V2MoAl (space group P4_2/mmc, No. 131); DFT-LDA; mean atomic volume: 13.6 Å³ per atom
rock-salt BaO (space group Fm-3m), at 0.5 GPa; LC-ωPBE; mean atomic volume: 20.9 Å³ per atom
ordered Si0.5Ge0.5 (space group Imm2, No. 44); HSE; mean atomic volume: 22.5 Å³ per atom
ordered Mg0.5Zn1.5Cu (space group Cmmm, No. 65); GGA-PBEsol; mean atomic volume: 14.6 Å³ per atom
CsBiS2 (space group R-3m, No. 166); HSE; mean atomic volume: 30.5 Å³ per atom
Sc5Co4Ni (space group P4/mmm, No. 123); SevenNet-l3i5 (machine-learned potential); mean atomic volume: 15.4 Å³ per atom
W3TiV2C6 (space group P3m1); HSE; mean atomic volume: 9.7 Å³ per atom
h-MgO, at 8 gigapascals; GGA-PBEsol; mean atomic volume: 10.5 Å³ per atom [lab value: MgO (Fm-3m) at ambient pressure: volume 9.34 Å³/atom (diffraction)]